First-principles data

crystal  space group  case  method  remark  result  measured
La3AgO5  Pbcm, #57  -  r²SCAN  -  formation enthalpy -3.09 eV atom⁻¹  -
CeBN  Cmcm, #63  -  r²SCAN  the magnetic order is undecided  net spin moment 0.00 μB/atom  -
Mn2Ni2SiAs  P-6  -  r²SCAN  -  density 7.12 g/cm³; ΔE vs. competing phases 25 meV per atom; energy of cohesion 4.35 eV atom⁻¹; DOS at E_F 0.38 per eV per atom  -
Ge3S5  C2/c, #15  -  r²SCAN+rVV10  -  formation enthalpy -0.35 eV atom⁻¹  -
HfCo2Bi  Fm-3m, #225  compare: mixture  LDA against the same mixture relaxed again  -  formation energy with respect to competing phases (LDA) 296 meV per atom  -
ZnPdV2O6  C2/m  -  r²SCAN+U  the magnetic order is undecided  largest atomic magnetic moment 0.51 μB; magnetisation μ_0M 0.04 T; modulus of the electron spin polarization P(E_F) 73 %; energy change from FM to the most stable non-FM ordering 0.0 meV per magnetic atom  -
BeTiN2  I-42d, #122  -  r²SCAN+rVV10  -  cell volume per atom 9.8 A^3/atom  -
Sr3Ti2TcO9  P-3m1, #164  -  r²SCAN+U  -  largest atomic magnetic moment 1.54 μB; magnetisation μ_0M 0.00 T; energy change from FM to the most stable non-FM ordering -75 meV per magnetic atom  -
Bi2SO5  P-1  -  r²SCAN+rVV10  -  formation enthalpy -1.46 eV atom⁻¹  -
La2PdGe2  I41md, #109  -  PBEsol  -  density 7.38 g/cm³; DOS at E_F 0.75 per eV per atom  -
NiP2Se7  P-1  -  r²SCAN+rVV10  -  cell volume per atom 24.9 A^3/atom  -
CaAlC2  R-3m, #166  -  r²SCAN  -  cell volume per atom 14.1 A^3/atom  -
Sr3Mo2Al3  Pm  -  r²SCAN  -  density 3.68 g/cm³; ΔE vs. competing phases 72 meV per atom; energy of cohesion 3.59 eV atom⁻¹; DOS at E_F 0.64 per eV per atom  -
CdVO3  Imma  -  r²SCAN+U  the magnetic order is undecided  largest atomic magnetic moment 0.73 μB; magnetisation μ_0M 0.17 T; energy change from FM to the most stable non-FM ordering 0.6 meV per magnetic atom  CdVO3 (Pnma): net moment = 0.2 μB/atom (roughly, at 2 K, by SQUID magnetometry, on a polycrystal)
rutile-type IrO2  -  -  PBEsol  -  net spin moment 0.00 μB/atom  -
PbPuTe2  R-3m, #166  -  r²SCAN+rVV10  -  largest atomic magnetic moment 5.45 μB; magnetisation μ_0M 0.52 T; modulus of the electron spin polarization P(E_F) 100 %; energy change from FM to the most stable non-FM ordering 7 meV per magnetic atom  -
Fe3ScIr2O9  P63/mcm, #193  -  HSE06  -  calculated min. direct gap 1.78 eV  -
Co3MnF12  C2/c, #15  -  r²SCAN+U  -  shear modulus 35 GPa; E 79 GPa  -
CoGa3  P42/mnm, #136  -  r²SCAN  -  shear modulus 71 GPa; E 176 GPa  -
Ti4Fe8Sn3Sb  Pm-3m, #221  double counting: fixed, bands: r2scan, kelvin: 600  r²SCAN+DMFT at 600 K with a fixed double counting, paramagnetic  -  DMFT gap in the paramagnetic phase 0.0 eV; largest PM-state long-lived site magnetic moment along one axis calculated with DMFT 0.40 μB; highest DMFT-calculated instantaneous local moment along the quantization axis 1.71 μB  -
RbW4O12  Im-3m, #229  -  r²SCAN, harmonic  -  lowest zone-center optical phonon frequency from r2SCAN (imaginary modes shown as negative) -86 cm⁻¹; r2SCAN maximum zone-center phonon frequency without the nonanalytic correction 938 cm⁻¹; min. cell-doubling phonon freq. (r2SCAN, imaginary as negative) -59 cm⁻¹; max. imag. phonon freq. (r2SCAN, listed as negative, 0 if none) -86 cm⁻¹; max. phonon freq. (r2SCAN) 997 cm⁻¹  -
TlGeSe3  Aea2  -  r²SCAN  -  net spin moment 0.00 μB/atom  -
SrHfO3  Pnma  (010) surface  r²SCAN  -  surface energy γ 1.32 J/m2  -
YCo2Cu3  P6/mmm, #191  -  r²SCAN  -  shear modulus 53 GPa; E 140 GPa  -